How well do first-principles methods describe C10H9O3N2Cl·H2O (P1)?

Volume: calculated: r²SCAN+rVV10 9.38 Å³/atom | experiment: 9.87 Å³/atom (118 K, diffraction)